Within PBE, trigonal Te is found to have a lattice parameter a of 4.489 angstrom, a cell parameter along the c axis of 5.949 angstrom, a mass density of 6.121 g/cm^3 and a ⟨d_NN⟩ of 2.885 angstrom. Measurements on it find a = 4.457, c = 5.929 Å (selenium type, hexagonal) and a density of 6.25 g/cm³ (hexagonal chains, 298 K).
Ga2Al2SnO8 [#12] ((100)-plane biaxial strain: +1%) was studied in PBEsol (remark: doubtful), where its harmonic mean of the directional hole effective masses equals 3.042 m0.
Within PW91, SnGe [#51] (under 6 GPa) (remark: doubtful) is found to have a DOS within ~0.2 eV of E_F of 0.063 states/eV per atom.
Within MACE-MPA-0 (machine-learned potential), wolframite InTaO4 [#13] is found to have a formation energy per atom of -2.5 eV atom⁻¹.
GaAlAs2 [#115] ((001)-plane biaxial strain: -1.5%) was studied in HSE06@PBE, where its theoretical energy gap equals 1.9 eV.
Within PET-OMat-S+D3(BJ) (machine-learned potential), Cd3HgSe4 [#6] is found to have a volume of 29 Å^3/atom.
Within PBEsol, TaVCN [P31m] is found to have a volume of 10 Å^3/atom.
Within PBE, YScAl2N4 [Cmmm] is found to have a lattice parameter a of 6.330 angstrom, a unit-cell parameter b of 8.935 angstrom, a cell parameter along the c axis of 3.162 angstrom, a mass density of 4.528 g/cm^3, a ⟨d_NN⟩ of 2.209 angstrom and a d_min(Al–first shell) of 2.235 angstrom.
SbSBr [#62] was studied in PBE+D3(BJ), where its lattice parameter a equals 8.191 angstrom, its unit-cell parameter b equals 3.935 angstrom, its cell parameter along the c axis equals 9.728 angstrom, its mass density equals 4.951 g/cm^3, its ⟨d_NN⟩ equals 2.659 angstrom and its d_min(Sb–first shell) equals 2.515 angstrom. In experiments on it, a = 8.2, b = 3.95, c = 9.7 Å (diffraction, on the paper's own axes) and the density is 4.94 g/cm³ (298 K, X-ray).
Mo2SSe3 [Pmn21] (-2.4% biaxial strain in the (001) plane, other dimensions held) was studied in optB88-vdW, where its theoretical energy gap equals 0.9 eV.
rutile NbO2 [#136] was studied in MACE-MPA-0 (machine-learned potential), where its volume equals 12 Å^3/atom. As measured, NbO2 (I41/a) has a volume of 11.59 Å³/atom (diffraction).
Within LDA, SnGe3 [P3m1] (-0.8% biaxial strain in the (0001) plane) is found to have a DOS within ~0.2 eV of E_F of 0.067 states/eV per atom, an E_strained − E_unstrained of 1.549 meV atom⁻¹ and an average in-plane stress (σ_xx + σ_yy)/2 (tensile > 0) of -1.240 GPa.